Computed values

When Hf2SeTe3 in Pm is calculated with PET-MAD-S 1.6 (machine-learned potential), the shear modulus (Hill average) is 14.42 GPa, the Young's modulus (Hill average) is 34.66 GPa, the Poisson's ratio (Hill average) is 0.202, the longitudinal speed of sound in a polycrystal is 2.295 km/s, the transverse speed of sound in a polycrystal is 1.402 km/s and the elastic Debye temperature is 146.9 K. When NbO8Si2Zr in Amm2 (at p = 1.5 GPa) is calculated with DFT-PBEsol, the volume is 11 Å³/atom. When AlGaO3 in R3c (ε_biax = -1% in the (0001) plane) is calculated with PET-MAD-S 1.6 (machine-learned potential), the volume is 9 Å³/atom. We ran r2SCAN+rVV10 on FMoP in P-6m2 (remark: doubtful) and found that its largest spin moment on one atom is 0.498 μB. We ran HSE03 on Ge2Sb2Te5 in Cm (+1.2% biaxial strain in the (100) plane) and found that its calculated band gap is 0.0 eV. When unstrained Ge2Sb2Te5 (hexagonal, P-3m1) is measured, the optical gap is 0.5 eV. When Co3Ru in R-3m (ε_biax = -2% in the (0001) plane) is calculated with DFT-PBEsol, the lattice constant a is 2.484 Å, the lattice constant c is 24.50 Å, the density is 10.57 g/cm³, the mean distance to the nearest neighbour is 2.447 Å, the shortest distance from Co to its first shell of neighbours is 2.435 Å and the longest distance from Co to its first shell of neighbours is 2.555 Å. We ran PET-MAD-S 1.6 (machine-learned potential) on Hg4S3Se in P3m1 (remark: without LO-TO splitting) and found that its top optical phonon is 270 cm-1. When rocksalt HfN (ε_biax = +2.25% in the (001) plane) is calculated with MACE-MPA-0 (machine-learned potential), the volume is 12 Å³/atom. Experimentally, unstrained HfN (Fm-3m) has a volume of 11.53 Å³/atom (diffraction). When IrNi3Si4 in Pm is calculated with PET-OMat-S (machine-learned potential), the volume is 13 Å³/atom. We ran r2SCAN0 on P2Ru in Pnnm (lattice parameters set to RuAs2 values) and found that its calculated band gap is 1.9 eV. In the lab, unstrained P2Ru (Pnnm) shows an optical gap of 0.8 eV (300 K, direct). When Mg2STe in P3m1 is calculated with DFT-PBEsol, the density is 3.147 g/cm³, the mean distance to the nearest neighbour is 2.532 Å, the lattice constant a is 4.277 Å, the lattice constant c is 6.937 Å and the mean distance from the Mg site to its 4 nearest neighbours is 2.623 Å. When MgO2Zn in Pmc2_1 is calculated with DFT-PBEsol, the energy of formation is -2.1 eV/atom.